{"formula": "HfSiN2", "sg": "P4/mmm", "xc": "PBE", "volume [Å³/atom]": 11.2}
{"formula": "Sc3Zn2InO8", "sg": "Cm", "case": "+1% biaxial strain in the (010) plane", "xc": "MACE-MPA-0 (machine-learned potential)", "volume [Å³/atom]": 13.0}
{"formula": "orthorhombic In8SeSTe6", "sg": "Cmm2, #35", "case": "uniaxial [010] strain of +1.5%", "xc": "PBE", "volume [Å³/atom]": 32.9}
{"formula": "α-GeTe", "sg": "R3m", "xc": "PBE", "volume [Å³/atom]": 28.4, "measured": "GeTe (Fm-3m): volume 27.16 Å³/atom (diffraction)"}
{"formula": "monoclinic Pt2Ni2SiGe3", "sg": "Pm, #6", "case": "(001)-plane biaxial strain: -3%", "xc": "PBEsol", "volume [Å³/atom]": 14.0}
{"formula": "BaCaTi2O6", "sg": "P4/mmm", "xc": "PBEsol", "volume [Å³/atom]": 11.9}
{"formula": "SnC8Si", "sg": "P1", "xc": "PET-OMat-S (machine-learned potential)", "volume [Å³/atom]": 8.3}
{"formula": "orthorhombic Fe3Ni3Si2", "sg": "Pmmm, #47", "xc": "PBE", "volume [Å³/atom]": 11.2}
{"formula": "CsSnBrI2 perovskite", "sg": "P4/mmm", "xc": "PBEsol", "volume [Å³/atom]": 44.0}
{"formula": "orthorhombic GaAlAsBi", "sg": "I212121, #24", "xc": "r²SCAN", "volume [Å³/atom]": 27.0}
{"formula": "orthorhombic LaNiHgSi", "sg": "Cmmm, #65", "case": "(001)-plane biaxial strain: -1%", "xc": "PET-OMat-S (machine-learned potential)", "volume [Å³/atom]": 20.6}
{"formula": "tetragonal CsScCl4", "sg": "P42/nmc, #137", "case": "(001)-plane biaxial strain: +2%", "xc": "PBEsol", "volume [Å³/atom]": 38.6}
{"formula": "rhombohedral ordered In0.5Ga0.5N", "sg": "R3m, #160", "xc": "PBE", "volume [Å³/atom]": 13.9}
{"formula": "Ti2NiSn", "sg": "Ama2", "xc": "PBE", "volume [Å³/atom]": 16.6}
{"formula": "orthorhombic TaNbO5", "sg": "Cmcm, #63", "xc": "MACE-MPA-0 (machine-learned potential)", "volume [Å³/atom]": 19.3}
{"formula": "hexagonal Hf4Cr5Mn3", "sg": "P63/mmc, #194", "xc": "PBE", "volume [Å³/atom]": 14.6}
{"formula": "tetragonal La2Sc2SnSi", "sg": "I4mm, #107", "case": "(001)-plane biaxial strain: -0.5%", "xc": "PBE", "volume [Å³/atom]": 27.6}
{"formula": "trigonal ordered Cd0.5Zn0.5O", "sg": "P3m1, #156", "case": "(0001)-plane biaxial strain: +2.4%", "xc": "PBEsol", "volume [Å³/atom]": 14.2}
{"formula": "tetragonal PbSrTi2O6", "sg": "P4mm, #99", "xc": "rVV10", "volume [Å³/atom]": 12.6}
{"formula": "orthorhombic InAlAsN", "sg": "Pmm2, #25", "case": "(001)-plane biaxial strain: +1.5%", "xc": "PBE", "volume [Å³/atom]": 19.0}
{"formula": "trigonal CuZnCrF6", "sg": "P-31c, #163", "xc": "PBE+U", "volume [Å³/atom]": 12.2}
{"formula": "trigonal ordered Si0.5Ge0.5", "sg": "P3m1, #156", "xc": "MACE-MPA-0 (machine-learned potential)", "volume [Å³/atom]": 21.8}
{"formula": "rock-salt boron arsenide", "xc": "PET-MAD-S 1.6 (machine-learned potential)", "volume [Å³/atom]": 12.0, "measured": "BAs (F-43m): volume 13.63 Å³/atom (diffraction)"}
{"formula": "L12 TiPt3", "sg": "Pm-3m", "case": "-2.4% biaxial strain in the (001) plane", "xc": "PBEsol", "volume [Å³/atom]": 14.5, "measured": "unstrained TiPt3 (Pm-3m): volume 14.80 Å³/atom (diffraction)"}